Calculations on rock-salt BaTe (Fm-3m) with r2SCAN yield an average volume per atom of 44 Å³ per atom. When it is measured, the volume is 42.62 Å³/atom (diffraction).

With r2SCAN, we obtain for ZnNi2O4 (I41/a) an average volume per atom of 10 Å³ per atom.

With r2SCAN, we obtain for yttrium iridium boride (YIr3B2) (P6/mmm) an average volume per atom of 13 Å³ per atom. Experimentally, YIr3B2 (C2/m) has a volume of 13.18 Å³/atom (diffraction).

With r2SCAN, we obtain for Pt2In3 (P-3m1) an average volume per atom of 20 Å³ per atom.

With r2SCAN, we obtain for sodium hexafluoroantimonate(V) (NaSbF6) (Fm-3m) an average volume per atom of 18 Å³ per atom. In the lab, NaSbF6 (Fm-3m) shows a volume of 17.13 Å³/atom (diffraction).

With r2SCAN, we obtain for Zr2V2C3 (C2/m) an average volume per atom of 12 Å³ per atom.

With r2SCAN+rVV10, we obtain for AsP (R3m) an average volume per atom of 27 Å³ per atom.

Calculations on ordered Ga0.75Al0.25P (I-42m) with HSE06 yield an average volume per atom of 20 Å³ per atom.

With r2SCANh, we obtain for barium cadmium sulfide (BaCdS2) (Pnma) an average volume per atom of 27 Å³ per atom. When it is measured, the volume is 26.38 Å³/atom (diffraction).

With r2SCAN, we obtain for nickel iron sulfide (Ni3FeS4) (P-43m) an average volume per atom of 17 Å³ per atom.

With r2SCAN, we obtain for NbGaGe (Cmcm) an average volume per atom of 16 Å³ per atom.

Calculations on the Dy-Re-Fe compound DyRe2Fe10 (Immm) with r2SCAN yield an average volume per atom of 13 Å³ per atom.

With r2SCAN, we obtain for the Hf-Co-Ag compound Hf4CoAg (F-43m) an average volume per atom of 19 Å³ per atom.

Calculations on niobium nickel arsenide (NbNiAs) (Pnma) with r2SCAN+rVV10 yield an average volume per atom of 14 Å³ per atom.

Calculations on Bi2(TeO4)(TeO3)2 (C2/c) with HSE06 yield an average volume per atom of 17 Å³ per atom.

With r2SCAN+U, we obtain for lanthanum magnesium nickel oxide (La2MgNiO6) (R-3) an average volume per atom of 11 Å³ per atom.

Calculations on barium tin sulfide (Ba4SnS5) (I4) with r2SCAN+rVV10 yield an average volume per atom of 31 Å³ per atom.

With r2SCAN, we obtain for LiCu3Si (R3m) an average volume per atom of 12 Å³ per atom.

Calculations on titanium gallium carbide (Ti5Ga2C3) (R-3m) with r2SCAN yield an average volume per atom of 13 Å³ per atom.

Calculations on 6H-BaFeO3 with r2SCAN+U yield an average volume per atom of 13 Å³ per atom. Measurements on BaFeO3 (R3m) find a volume of 13.08 Å³/atom (293 K, diffraction).

With r2SCAN, we obtain for FeCoB (Ima2) an average volume per atom of 9 Å³ per atom.

Calculations on barium aluminum nitride (Ba3Al3N5) (P-1) with r2SCAN yield an average volume per atom of 16 Å³ per atom.

With HSE06, we obtain for sodium indium telluride (NaInTe2) (I4/mcm) an average volume per atom of 32 Å³ per atom. Experimentally, NaInTe2 (I4/mcm) has a volume of 31.53 Å³/atom (diffraction).

With r2SCAN, we obtain for SrAlIO6 (P-31c) an average volume per atom of 13 Å³ per atom.

Calculations on BaGa2Te2Se2 (Cccm) with r2SCAN+rVV10 yield an average volume per atom of 32 Å³ per atom.

With r2SCAN+U, we obtain for barium manganese oxide (BaMn2O4) (P21/m) an average volume per atom of 14 Å³ per atom.

With HSE06, we obtain for Mg2FePtO6 (R3) an average volume per atom of 10 Å³ per atom.

With r2SCAN, we obtain for HfP2S6 (Fdd2) an average volume per atom of 28 Å³ per atom.

With r2SCAN, we obtain for trizinc divanadate (Zn3V2O8) (Cmce) an average volume per atom of 11 Å³ per atom.

With PBEsol, we obtain for A15 Ti3Ir an average volume per atom of 15 Å³ per atom. Experimentally, Ti3Ir (Pm-3n) has a volume of 15.71 Å³/atom (diffraction).

With r2SCAN, we obtain for titanium tungsten carbide (Ti4WC4) (I4/m) an average volume per atom of 11 Å³ per atom.

With r2SCAN, we obtain for lanthanum lead hydride (La2PbH2) (I4/mmm) an average volume per atom of 21 Å³ per atom.